Simulation summary

orthorhombic Si$_7$C (Pmm2) was studied in GFN1-xTB (tight binding), where its cell volume per atom equals 18.8 Å³/atom. triclinic ordered CsGaBr$_{0.5}$Cl$_{2.5}$ (P1) ((001) biaxial strain, ε = +2%) was studied in GGA-PBEsol, where its cell volume per atom equals 35.6 Å³/atom. orthorhombic AgNa$_3$O$_2$ (Ibam) was studied in vdW-DF-cx, where its cell volume per atom equals 15.0 Å³/atom. In the lab, it shows a volume of 14.74 Å³/atom (diffraction). Within LDA, hexagonal Xe (P6$_3$/mmc) (under an applied pressure of 3 GPa) is found to have a cell volume per atom of 40.0 Å³/atom. Within PET-OMAD-S (machine-learned potential), MgTe2 (Pnnm) is found to have a cell volume per atom of 29.5 Å³/atom. Experiment gives MgTe2 (Pa-3) a volume of 28.89 Å³/atom (diffraction). karelianite (V$_2$O$_3$) ((10-10) biaxial strain, ε = -1.2%) was studied in GGA-PBEsol (remark: doubtful), where its cell volume per atom equals 9.3 Å³/atom. In the lab, unstrained V2O3 (R-3c) shows a volume of 9.88 Å³/atom (diffraction). orthorhombic CdSr$_2$AsSb (Cmc2$_1$) ((010) biaxial strain, ε = +1.5%) was studied in r²SCAN, where its cell volume per atom equals 32.2 Å³/atom. Within GGA-PBEsol, tetragonal ZnAg$_2$SiTe$_4$ (I-4) is found to have a cell volume per atom of 28.9 Å³/atom.